| formula | space group | system | measured | theory | remark | result |
|---|---|---|---|---|---|---|
| Mg2AgZn2Hg | C2/m | +1.5% biaxial strain in the (001) plane | - | GGA-PBEsol | - | longest Mg bond length in the first coordination shell 3.328 Å; strain along the (001) plane normal -0.974 % |
| Ag2GeS3 | Imm2, No. 44 | - | Ag2GeS3 (Cmc21): band gap 1.98 eV (optical absorption edge) | HSE06 hybrid DFT | - | calculated band gap 0.83 eV |
| Sr2Zn3Ge | R-3m | - | - | GGA-PBEsol | - | ρ × λ parallel to the c axis 9.408 10⁻¹⁶ Ω m² |
| HgMoO4 | C2/c, No. 15 | - | volume 13.58 Å³/atom (diffraction) | vdW-DF3-opt1 | - | average volume per atom 13.6 Å³ per atom |
| CaPdAg4 | F-43m | +1% biaxial strain in the (111) plane | - | GGA-PBEsol | - | average volume per atom 18.8 Å³ per atom |
| ordered Sc0.5In0.25Al0.25N | R-3m, No. 166 | +1.5% biaxial strain in the (0001) plane | - | r2SCAN meta-GGA | - | strain along the (0001) plane normal -0.660 % |
| Pb3S2Se | Cmc2_1, No. 36 | on the lattice of Hg3S2Se | - | r2SCAN meta-GGA | - | lowest zone-center optical phonon frequency (negative if imaginary) 17.33 1/cm |
| ordered Cd0.4Zn0.6S0.4Se0.6 | Imm2, No. 44 | -2.25% uniaxial strain along [010], other dimensions held | - | r²SCAN+rVV10 | - | calculated direct band gap 1.543 eV |
| Hf2V3Pt | R-3m | - | - | HSEsol+SOC | - | average volume per atom 15.7 Å³ per atom |
| LuFeNO | P4/mmm | - | - | HSE06 hybrid DFT | - | maximum spin magnetic moment on a single atom 3.558 Bohr magnetons |
| MgZnHg2S4 | Cm | - | - | GGA-PBEsol | - | average electron effective mass 0.08 m_0 |
| MnRu4Ga3 | R-3m, No. 166 | on the lattice of MnCo4Ga3 | - | r2SCAN meta-GGA | - | magnetization M 0.28 μB/atom |
| ScCuNiSn | F-43m | - | - | HSE06 hybrid DFT | - | elastic tensor component C44 79.15 GPa; Poisson's ratio (Voigt–Reuss–Hill average) 0.313; aggregate compressional wave velocity VP 5.016 km s⁻¹; transverse sound velocity vt of the polycrystalline aggregate 2.615 km s⁻¹; Debye temperature from elastic wave velocities 348.6 K |
| BaPbF6 | R-3, No. 148 | - | - | GGA-PBEsol | - | calculated band gap 3.30 eV |
| YInSi2O7 | C2, No. 5 | - | - | r2SCAN meta-GGA | - | formation enthalpy -3.01 eV per atom |
| Sc2Cu3RhSi4 | C222, No. 21 | - | - | GGA-PBEsol | - | bulk modulus B0 143 GPa |
| LaCN2Br | P2_1/m, No. 11 | - | - | PET-OMat-S (machine-learned potential) | - | average volume per atom 17.2 Å³ per atom |
| CaZnO2 | I41/amd | - | - | GGA-PBEsol | - | bulk modulus B0 133 GPa |
| Cu2Sb | Fm-3m | - | Cu2Sb (P4/nmm): volume 16.28 Å³/atom (diffraction) | LAK | - | average volume per atom 19.4 Å³ per atom |
| ordered Hf0.5Ti0.5Se2 | C2/m, No. 12 | - | - | r²SCAN+rVV10 | doubtful: the gap is so narrow that the bands may be crossed or inverted | calculated band gap 0.05 eV |
| NbNiCu2 | P4mm, No. 99 | - | - | r²SCAN+rVV10 | - | electronic density of states near the Fermi level (within about 0.2 eV) 0.524 states/eV per atom; average Fermi velocity 4.566 10⁵ m/s |
| W2Cu3Zn | P4/mmm | - | - | PET-OMat-S (machine-learned potential) | - | Hill shear modulus 66.95 GPa; modulus of elasticity (Hill average) 178.2 GPa; elastic tensor component C11 288.9 GPa; elastic tensor component C12 117.8 GPa; elastic tensor component C13 151.9 GPa; elastic tensor component C33 185.8 GPa |
| RbZnAs | P-6m2, No. 187 | - | - | r2SCAN meta-GGA | - | average electron effective mass 0.08 m_0 |
| Ga4NSb3 | Pmm2, No. 25 | - | - | HSE06 hybrid DFT | - | calculated band gap 0.00 eV |